crystal; space group; case; theory; remark; result; lab value
hexagonal ZnCdSi; P-6m2, no. 187; under 8 GPa pressure; PBE; doubtful; maximum first-shell Si–neighbour separation r_max 2.471 Å; -
tetragonal HgCd₂SSe₂; I-4m2, no. 119; -; Stillinger-Weber (force field); -; lowest optical phonon frequency at Γ (imaginary shown as negative) 68.55 cm⁻¹; -
tetragonal scandium niobate (ScNbO₄); P-4m2, no. 115; -; GW (G0W0@PBE); -; calculated VBM–CBM gap 2.91 eV; ScNbO4 (monoclinic wolframite-type, P2/c): band gap = 4.8 eV (powder, UV-vis diffuse reflectance)
trigonal AlInCO; P3m1, no. 156; under biaxial strain of -1.2% in the (0001) plane; PBEsol; -; "lattice parameter a 3.378 Å; unit cell dimension c 5.454 Å; density ρ 5.232 g cm⁻³; average nearest-neighbor distance 1.988 Å; minimum first-shell coordination distance d_min of Al 1.918 Å; maximum first-shell Al–neighbour separation r_max 1.998 Å"; -
tetragonal GeSi₂; I-4m2, no. 119; biaxially strained by +1% in the (001) plane, cell otherwise fixed; HSE06; -; calculated VBM–CBM gap 1.05 eV; -
orthorhombic Al₂InP₃; Pmm2, no. 25; under uniaxial strain of +3% in the [010] direction, other dimensions fixed; PBE; -; calculated VBM–CBM gap 1.44 eV; -
hexagonal MgSnTe₂; P-6m2, no. 187; -; PBE+D3(BJ); -; cell volume per atom 38.5 Å3/atom; -
wittichenite BiCu₃S₃; -; under biaxial strain of -1.2% in the (100) plane; PBE; -; me* 0.56 m_e; -
monoclinic Cu₂NiCo₃; Cm, no. 8; -2% [010] uniaxial strain; MACE-MPA-0 (machine-learned potential); -; "ΔE vs. the undeformed cell 3.691 meV per atom; uniaxial stress (+ tensile, − compressive) -5.410 GPa"; -
tetragonal NbZrSrKO₆; P4₂/mmc, no. 131; -; r2SCAN; -; formation energy per atom -3.23 eV per atom; -
LiOH; P4/nmm; -; PBE+D3(BJ); without LO-TO splitting; maximum zone-center phonon frequency (no LO-TO splitting) 3781 cm⁻¹; highest zone-centre phonon = 3678 cm⁻¹ (powder, infrared absorption)
monoclinic ZrSi₂N₄; Pm, no. 6; +2% [100] uniaxial strain; PBE; -; "maximum first-shell Si–neighbour separation r_max 1.856 Å; mean ε_trans -0.436 %"; -